- hcp Co [P63/mmc]: MEAM (force field) single-crystal elastic constant C44 68.78 GPa; vs experiment: C44 75.5 GPa (hcp, single crystal)
- SiC [P-6m2]: PET-OMAD-S (machine-learned potential) single-crystal elastic constant C44 81.11 GPa, Poisson's ratio ν_H in the Hill approximation 0.213, aggregate compressional wave velocity V_P 11.02 km s⁻¹, transverse acoustic velocity v_T in polycrystalline form 6.651 km s⁻¹, Θ_D (elastic) 988.6 K; vs experiment: SiC (3C, F-43m): Debye temperature 1200 K; SiC (phase not stated): longitudinal speed of sound 11.94 km/s (ceramic, sintered, 3.16 g/cm3), transverse speed of sound 7485 m/s, or 7.485 km/s (ceramic); SiC (α, P63mc): Poisson's ratio 0.19 (ceramic)
- wurtzite AlAs [P63mc]: GFN1-xTB (tight binding) single-crystal elastic constant C44 22.07 GPa, Poisson's ratio ν_H in the Hill approximation 0.321, H_V (empirical estimate) 4.142 GPa, aggregate compressional wave velocity V_P 5.159 km s⁻¹, transverse acoustic velocity v_T in polycrystalline form 2.652 km s⁻¹, Θ_D (elastic) 317.1 K; vs experiment: AlAs (F-43m): Poisson's ratio 0.27, Knoop hardness 5 GPa, longitudinal speed of sound 5.7 km/s (approximate, derived from GaAs/AlAs superlattice line frequencies with elastic model, along growth axis, Raman folded acoustic phonons); AlAs (sphalerite, F-43m): Debye temperature 417 K
- MnCuBaYO5 [P4mm]: PET-OMat-S (machine-learned potential) single-crystal elastic constant C44 47.02 GPa
- ZrGeSi4N8 [I-4]: PET-OMat-S (machine-learned potential) single-crystal elastic constant C44 130.2 GPa, Poisson's ratio ν_H in the Hill approximation 0.331, aggregate compressional wave velocity V_P 8.603 km s⁻¹, transverse acoustic velocity v_T in polycrystalline form 4.323 km s⁻¹, Θ_D (elastic) 648.5 K
- Al3P2As [P3m1]: GFN1-xTB (tight binding) single-crystal elastic constant C44 29.73 GPa, Poisson's ratio ν_H in the Hill approximation 0.287, H_V (empirical estimate) 5.200 GPa, aggregate compressional wave velocity V_P 6.407 km s⁻¹, transverse acoustic velocity v_T in polycrystalline form 3.501 km s⁻¹, Θ_D (elastic) 418.3 K
- Ga2PAs [P-4m2], in the unit cell of In2PAs: GFN1-xTB (tight binding) single-crystal elastic constant C44 27.48 GPa, Poisson's ratio ν_H in the Hill approximation 0.152, aggregate compressional wave velocity V_P 4.039 km s⁻¹, transverse acoustic velocity v_T in polycrystalline form 2.587 km s⁻¹, Θ_D (elastic) 281.2 K
- PbCdSeTe [R3m]: PBEsol single-crystal elastic constant C44 26.47 GPa, Poisson's ratio ν_H in the Hill approximation 0.326, aggregate compressional wave velocity V_P 3.274 km s⁻¹, transverse acoustic velocity v_T in polycrystalline form 1.664 km s⁻¹, Θ_D (elastic) 183.7 K